First-principles data

[r2SCAN+U] Sr4NiRe2O12 (space group R-3m): volume = 12 Å3/atom [observed: volume = 12.41 Å³/atom (diffraction)]
[HSEsol] CsAg3S2 (space group P-3m1): volume = 31 Å3/atom [observed: CsAg3S2 (C2/m): volume = 24.09 Å³/atom (diffraction)]
[DFT-r2SCAN] 1144-type CsCaFe4As4: volume = 21 Å3/atom
[DFT-r2SCAN] SiPN3 (space group Cm): volume = 11 Å3/atom
[r2SCAN+U] Cs2NiCoO4 (space group Cmc21): volume = 19 Å3/atom
[r2SCAN+U] MgCoO(AsO4) (space group C2/c): volume = 12 Å3/atom
[DFT-r2SCAN] La2Ti2Sb2O3 (space group I4/mmm): volume = 20 Å3/atom
[DFT-r2SCAN] NiZnB (space group Cmcm): volume = 10 Å3/atom
[DFT-r2SCAN] NaFe2OsO6 (space group R3): volume = 11 Å3/atom
[DFT-r2SCAN] LiMnCr3S6 (space group C2): volume = 17 Å3/atom
[r2SCAN+rVV10] CaZrF6 (space group Pmn21): volume = 12 Å3/atom
[DFT-r2SCAN] Mn4Sb3As (space group P63/mmc): volume = 21 Å3/atom
[DFT-r2SCAN] MnFeCoSi6 (space group Pmm2): volume = 12 Å3/atom
[r2SCAN+rVV10] Sb2Te2Se (space group P21/m): volume = 32 Å3/atom [observed: Sb2Te2Se (R-3m): volume = 30.32 Å³/atom (302 K, diffraction)]
[DFT-r2SCAN] NbON (space group I41md): volume = 13 Å3/atom [observed: NbON (P21/c): volume = 10.65 Å³/atom (diffraction)]
[DFT-r2SCAN] Y4Co2Cu3 (space group P2/m): volume = 20 Å3/atom
[DFT-r2SCAN] CsTa(BO3)2 (space group R-3m): volume = 14 Å3/atom [observed: CsTa(BO3)2 (Pmn21): volume = 14.41 Å³/atom (diffraction)]
[r2SCAN+U] rubidium vanadium jarosite (RbV3(SO4)2(OH)6): volume = 11 Å3/atom
[r2SCAN+rVV10] K2V(BO3)2 (space group R-3m): volume = 11 Å3/atom
[r2SCAN+rVV10] AgTaO3 (space group Cmcm): volume = 13 Å3/atom [observed: AgTaO3 (R3c): volume = 12.10 Å³/atom (diffraction)]
[DFT-PBE] LaMgPd2 (space group Fm-3m): volume = 22 Å3/atom
[DFT-r2SCAN] UOSe (space group P4/nmm): volume = 18 Å3/atom [observed: volume = 17.70 Å³/atom (diffraction)]
[r2SCAN+rVV10] Si2H3O(OH)Cl2 (space group P1): volume = 15 Å3/atom
[DFT-PBE] K2AgF4 (space group Cmce): volume = 19 Å3/atom [observed: volume = 17.95 Å³/atom (200 K, diffraction)]
[r2SCAN+rVV10] MnHfN2 (space group P3m1): volume = 12 Å3/atom
[DFT-r2SCAN] TiTa2Co4RuB2 (space group P4/mbm): volume = 12 Å3/atom
[DFT-r2SCAN] Na2BiAuO4 (space group P-1): volume = 16 Å3/atom
[DFT-PBEsol] AuInTe2 (space group Ibam): volume = 30 Å3/atom
[r2SCAN+rVV10] Cs2SrICl3 (space group P4/nmm): volume = 41 Å3/atom
[DFT-PBE] W5BP3 (space group P63/mcm): volume = 14 Å3/atom
[DFT-r2SCAN] Hg2B2O5 (space group P-1): volume = 14 Å3/atom
[DFT-PBE] CaMgPb (space group Pnma): volume = 28 Å3/atom